Computed values

HSE06@PBE run on α-Si3N4 (P31c), +1.5% biaxial strain in the (0001) plane, other dimensions held finished: calculated band gap = 5.87 eV; vs experimental value: unstrained Si3N4 (P31c): optical gap 5.6 eV (powder, diffuse reflectance edge)
GGA-PBEsol run on hexagonal manganese monotelluride (MnTe) (P63/mmc), under 0.5 GPa pressure finished: volume = 21.2 Å³/atom; vs experimental value: MnTe (P63/mmc) at ambient pressure: volume 25.25 Å³/atom (diffraction)
GGA-PBEsol run on MoCo9 (P-6m2), +0.8% biaxial strain in the (0001) plane finished: calculated band gap = 0.00 eV
PET-OMat-S (machine-learned potential) run on In6AlN5As2 (R3m) finished: lowest optical phonon at the zone centre (negative if imaginary) = 22.94 cm⁻¹
GGA-PBE run on rhombohedral PtCu5 (R-3m) finished: lattice constant a = 4.050 Å, lattice constant c = 19.60 Å, density = 9.179 g/cm³, mean distance to the nearest neighbour = 2.424 Å
GGA-PBE run on orthorhombic V7WCN5 (Amm2), at the lattice parameters of Nb7WCN5 finished: mean distance to the nearest neighbour = 2.118 Å, mean distance from the V site to its first shell of neighbours = 2.180 Å
CHGNet 0.3.0 (machine-learned potential) run on ScRu (Pm-3m), on the lattice of ScPt finished: shear modulus (Hill average) = 15.73 GPa, Young's modulus (Hill average) = 44.89 GPa, elastic constant C11 = 129.4 GPa, elastic constant C12 = 89.02 GPa, elastic constant C44 = 13.30 GPa, Poisson's ratio (Hill average) = 0.427; vs experimental value: unstrained ScRu (B2, Pm-3m): Young's modulus 155 GPa
HSEsol run on Pb2TiHfO6 (P4/mmm), at 8 GPa finished: calculated smallest direct gap = 2.773 eV
r²SCAN run on AlGaMgSe4 (R3m) (remark: doubtful: the gap is so narrow that the bands may be crossed or inverted) finished: calculated smallest direct gap = 0.094 eV
r²SCAN run on In5GaN6 (P3m1) finished: calculated band gap = 0.18 eV
r²SCAN run on tetragonal PbTiO2S (P4/mmm) finished: volume = 15.3 Å³/atom
GGA-PBEsol run on orthorhombic yttrium orthotantalate (YTaO4) (Cmmm) (remark: doubtful) finished: mean electron effective mass = 0.85 m_e